Computed values

crystal	symmetry	case	theory	result	experiment
Ca2TiVN4	P4mm	(201) surface	r2SCAN	γ_surf 1.26 J/m²	-
ordered Mg0.5Cd0.5S	Cmmm	-	r2SCAN+rVV10	net spin moment 0.00 μB per atom	-
Ba2GeTe2Se2	P2_1/m	gap: G0W0, wavelength: 480, thickness: 500	G0W0@r2SCAN	theoretical G₀W₀ quasiparticle gap to which the spectrum is aligned 2.06 eV	-
Li6Ca14P6SI14	P-3	-	diffusion Monte Carlo on cohesion (with LDA's fixed nodes)	DMC atomization energy per atom 3.51 eV atom⁻¹	-
LaNiCu2	Pmma	-	r2SCAN+rVV10	volume per atom 16.8 Å³ per atom	-
ZrRh4Ir	F-43m	-	r2SCAN	net spin moment 0.00 μB per atom	-
Sr3Mo2Al3	Cmcm	-	r2SCAN	net spin moment 0.00 μB per atom	-
Zn (zinc metal)	I4/mmm	-	r2SCAN+rVV10	volume per atom 14.4 Å³ per atom	Zn (P63/mmc): volume 15.21 Å³/atom (diffraction)
TaNb2(1 1 0)	I4/mmm	-	r2SCAN	work function 4.64 eV	-
WFeB	Pnma	-	r2SCAN	volume per atom 10.5 Å³ per atom	-
ordered AlTe0.5S2.5	P1	-	r2SCAN+rVV10	ΔHf -0.73 eV atom⁻¹	-
Sr5GeP2	P2_12_12_1	-	r2SCAN	ρ 3.75 g/cm³; energy relative to competing phases 29 meV atom⁻¹; crystal binding energy relative to isolated atoms 3.45 eV atom⁻¹	-
La3Ni2B2N3	I4/mmm	-	r2SCAN+DMFT at 600 K with a fixed double counting	spectral weight on magnetic ions normalised to the total at the poorer edge of the DMFT energy gap, assigned 0 if there is no gap or a broad band sets it 0.00 %	-
Cu5BO3Se	P1	-	r2SCAN+rVV10	volume per atom 13.2 Å³ per atom	-
Ba3RhAs3	C2/m	-	r2SCAN	ρ 5.78 g/cm³; energy relative to competing phases 74 meV atom⁻¹; crystal binding energy relative to isolated atoms 4.01 eV atom⁻¹	-
ZnTe (zinc telluride)	Im-3	start: HSE06	G0W0@HSE06	lowest direct HSE06+G0W0 bandgap 3.28 eV; difference between the lowest direct and fundamental band gaps (E_dir − Eg) from G₀W₀ on top of HSE06 0.02 eV	ZnTe (zincblende, F-43m): band gap 2.3 eV